Simulation summary

| crystal | space group | system | functional | remark | result | measured |
|---|---|---|---|---|---|---|
| KMgBi | P4/nmm | - | GW (G0W0@PBE) | - | calculated band gap 0.74 eV | band gap 0.02 eV (single crystal, 5.2 K, scanning tunnelling spectroscopy) |
| β-Cu2HgI4 | - | uniaxially strained by -1.2% along [110] | GGA-PBE | - | lattice constant a 6.117 Å; lattice constant c 13.00 Å; density 5.702 g/cm³; mean distance to the nearest neighbour 2.668 Å; shortest distance from Cu to its first shell of neighbours 2.630 Å; longest distance from Cu to its first shell of neighbours 2.633 Å | unstrained Cu2HgI4 (I-42m): a = 6.07, c = 12.15 Å (powder); unstrained Cu2HgI4 (tetragonal (red), I-42m): density 6.116 g/cm³ |
| Ti5C3Si2 | C2/m | P = 3 GPa | LDA | - | density of states within about 0.2 eV of the Fermi level 0.287 states/eV per atom | - |
| MnZn3 | Pm-3m | on the lattice of MnNi3 | GGA-PBE | - | net magnetic moment 0.38 μB per atom | - |
| Hf5MoC4 | P-3m1 | - | GGA-PBEsol | - | density 11.97 g/cm³; mean distance to the nearest neighbour 2.201 Å; lattice constant a 3.225 Å; lattice constant c 15.96 Å; mean distance from the Mo site to its 6 nearest neighbours 2.241 Å | - |
| LaNi3 | R-3m | -0.5% (0001) biaxial strain | GGA-PBE | doubtful | density of states within about 0.4 eV of the Fermi level 0.827 states/eV per atom | - |
| MnVO4 | P21/c | - | WC | - | density of states within about 0.4 eV of the Fermi level 0.343 states/eV per atom; spin polarisation near the Fermi level 55.92 %; largest spin moment on one atom 3.017 μB | - |
| Hf4TaC5 | I4/mmm | - | GGA-PBEsol | - | density of states within about 0.2 eV of the Fermi level 0.190 states/eV per atom | - |
| AuIn3 | P63/mmc | - | PBE+D3(BJ) | - | volume 24.0 Å³ per atom | - |
| Mg3Al | Pm-3m | - | GGA-PBE | - | calculated band gap 0.00 eV | - |
| Li2MnCoAs2 | P-4m2 | uniaxially strained by +1.6% along [100] | GGA-PBE | doubtful | density of states within about 0.2 eV of the Fermi level 0.573 states/eV per atom; spin polarisation near the Fermi level -10.10 %; largest spin moment on one atom 2.377 μB; energy relative to the unstrained cell 1.012 meV/atom; uniaxial stress, positive in tension 1.673 GPa | - |
| Ga2SbCl | P-6m2 | - | GGA-PBE | - | density of states within about 0.2 eV of the Fermi level 0.236 states/eV per atom | - |
| K4ZnBiAs | R3m | - | GGA-PBE | - | volume 41.8 Å³ per atom | - |
| 3R-MoSSe | R3m | -2% (0001) biaxial strain | HSE06@PBE | - | calculated smallest direct gap 2.449 eV | - |
| costibite CoSbS | - | -2% (100) biaxial strain | PET-OMat-S (machine-learned potential) | - | volume 16.8 Å³ per atom | unstrained CoSbS (Pmn21): volume 17.15 Å³/atom (diffraction) |
| ordered In0.5Al0.5N | P3m1 | -1.5% (0001) biaxial strain | SevenNet-0 (machine-learned potential) | - | energy relative to the unstrained cell 6.309 meV/atom; mean in-plane stress, positive in tension -5.182 GPa | - |
| Fe2P | Fm-3m | - | r²SCAN | - | net magnetic moment 0.87 μB per atom | Fe2P (hexagonal Fe2P type, P-62m): saturation moment per atom 0.9567 μB (magnetisation) |
| TaSi2C2Sn | P3m1 | - | TPSS | - | density of states within about 0.2 eV of the Fermi level 0.523 states/eV per atom | - |
| rutile MgF2 | - | initial structure: rutile | GGA-PBEsol | - | calculated smallest direct gap 6.641 eV | band gap 12.4 eV (reflectance) |
| ordered Sn0.5Si0.5O2 | I41md | uniaxially strained by +1% along [001] | MACE-MPA-0 (machine-learned potential) | - | volume 10.3 Å³ per atom | - |
| alpha-Zr | P63/mmc | - | GGA-PBE | - | density of states within about 0.2 eV of the Fermi level 1.016 states/eV per atom | - |
| Al4Hf3C6 | R-3m | - | GGA-PBEsol | - | density of states within about 0.4 eV of the Fermi level 0.142 states/eV per atom | - |
| BaPbHf2O6 | P4/mmm | - | SevenNet-l3i5 (machine-learned potential) | without LO-TO splitting | highest zone-center phonon frequency 710 cm⁻¹ | - |
| PbSi5C5Sn | P3m1 | +0.8% (0001) biaxial strain | LDA | - | calculated band gap 0.00 eV | - |